First-principles data

Mg2ZrTi(110) surface [P4mm], 8.4 Å thick film
functional: r²SCAN
DOS near E_F (about ±0.2 eV): 1.018 states/eV per atom

Ca4LaSe5 [I4/mmm], (100) surface, 8.3 Å film
functional: r²SCAN
remark: doubtful
DOS near E_F (about ±0.2 eV): 0.294 states/eV per atom

Ir2PtNiAl4 [P4mm], (110) surface, 10.4 Å film
functional: r2SCAN+rVV10
work function Φ: 5.06 eV

HfS2 [Fd-3m], V_S^{×}, 24-site supercell
functional: GGA-PBEsol
calculated width of the largest electronic gap close to E_F: 0.807 eV
calculated HOMO-LUMO gap: 0.000 eV
observed: undoped HfS2 (1T, CdI2-type, P-3m1): band gap 1.99 eV (300 K, optical absorption)

BaMg2AgGa [I4mm]
functional: GGA-PBEsol
DOS near E_F (about ±0.2 eV): 0.851 states/eV per atom
C11: 41.81 GPa
C12: 41.91 GPa
C13: 38.98 GPa
C33: 39.96 GPa
C44: 18.20 GPa

RuPtP(110) surface [F-43m], 7.8 Å thick film
functional: rMGGAC
DOS near E_F (about ±0.2 eV): 0.481 states/eV per atom

In7AlAs5Sb3 [Pm], P substituting for Sb (site 1 of 3), 1 in 6
functional: GGA-PBEsol
substitution energy: -0.17 eV

Pb2SeTe [I41/amd], (100) surface, 15.7 Å film
functional: SCAN+rVV10
electron affinity: 3.90 eV

CaTeO4 [Pbcn]
functional: mBJ
calculated width of the largest electronic gap close to E_F: 4.589 eV
calculated HOMO-LUMO gap: 4.589 eV

Y2Pt6P(10-11) surface [R-3m], 14.0 Å thick film
functional: N12
DOS near E_F (about ±0.2 eV): 0.383 states/eV per atom

CaMnIrO4 [P2/m]
functional: SevenNet-0 (machine-learned potential)
mean atomic volume: 13.7 Å³/atom

CoNi5 [Cmmm], Pd_Ni (site 2 of 3), substitution level 1/30
functional: r²SCAN
DOS near E_F (about ±0.4 eV): 1.046 states/eV per atom
spin polarization P close to the Fermi level: -74.71 %
net magnetic moment of the simulation cell (spin only): 33.31 μB
highest spin moment of any atom: 2.025 μB

Ta2Al(101) surface [I4/mcm], 9.9 Å thick film
functional: r²SCAN
work function Φ: 4.19 eV

Ni6Ge2Si(10-10) surface [P-62m], 22.2 Å thick film
functional: r²SCAN
work function Φ: 4.90 eV

Ca2Pt3InGa4 [P-4m2], Pt_Ga^{×} (site 1 of 3), 30-site supercell
functional: r²SCAN
avg. 1NN radial relaxation around the defect (+ outward, − inward): 0.121 Å
displacement d_max of the most displaced host atom: 0.146 Å

ScTiCu4Al2(110) surface [I41/amd], 4.3 Å thick film
functional: HSE
calculated energy band gap: 0.00 eV

La2NiTiO6 [P21/c]
functional: HSE
mean atomic volume: 12.1 Å³/atom

Sn4SeTe3 [P2/c], N substituting for Se, 1 in 4
functional: optB88-vdW
remark: doubtful: it includes the strain energy of another functional's geometry
substitution energy: 2.52 eV

W4Rh5Zn [P4/mmm], (110) surface, 3.9 Å film
functional: r²SCAN
surface energy: 2.88 J/m2

LaNiSb [P63/mmc]
functional: r²SCAN
a-axis lattice constant: 4.397 Å
lattice parameter c: 8.536 Å
observed: a = 4.406, c = 8.396 Å (X-ray powder diffraction)

Co5Se8 [F-43m]
functional: SevenNet-l3i5 (machine-learned potential)
formation enthalpy: -0.30 eV/atom

ZrIr2Zn(110) surface [Fm-3m], 6.6 Å thick film
functional: r2SCAN+SOC
remark: doubtful
DOS near E_F (about ±0.2 eV): 0.590 states/eV per atom

InAl3N2As2(11-20) surface [P3m1], 9.1 Å thick film
functional: HSE12s
remark: doubtful: this k-mesh is coarse for a metal
electron affinity: 4.29 eV

Hf5C4N [C2/m], Mo_Hf (site 1 of 3), substitution level 1/15
functional: GGA-PBEsol
DOS near E_F (about ±0.4 eV): 0.212 states/eV per atom

NbV2W9 [Immm]
functional: PET-OMAD-S (machine-learned potential)
isotropic shear modulus μ (Hill approximation): 99.84 GPa
E_VRH: 266.0 GPa
highest phonon frequency at q = 0 for the cell used in the calculation: 263.1 cm^-1
enthalpy of mixing ΔH_mix from the Fm-3m end members VW3 and NbW3: 7.395 meV/atom
isotropic Poisson ratio (VRH): 0.332
polycrystalline longitudinal sound velocity: 4.890 km/s

Fr2AsOF5 [I4mm], (100) surface, 6.4 Å film
functional: HISS
calculated energy band gap: 6.09 eV

AgCuS6 [C2/m], free-standing 2D crystal, 2-layer
functional: DFT-LDA
work function Φ: 5.20 eV

HgP2 [P43212]
functional: HSE
formation enthalpy: -0.03 eV/atom

Ti3IrCo2 [P-3m1]
functional: BEEF-vdW
remark: doubtful: it includes the strain energy of another functional's geometry
formation enthalpy: -0.55 eV/atom

Ni5Pd3B4 [Cm]
functional: MACE-MPA-0 (machine-learned potential)
Debye temperature Θ_D from the average sound velocity: 409.1 K

Pd2Ni(001) surface [I4/mmm], 5.4 Å thick film
functional: HSE
remark: doubtful: the cells may be in different spin or electronic states, so their differences needn't come from the stated change
DOS near E_F (about ±0.2 eV): 0.301 states/eV per atom
spin polarization P close to the Fermi level: -17.88 %
highest spin moment of any atom: 1.456 μB

NdRh2B2C [I4/mmm]
functional: r²SCAN
net magnetic moment μ: 0.53 μ_B/atom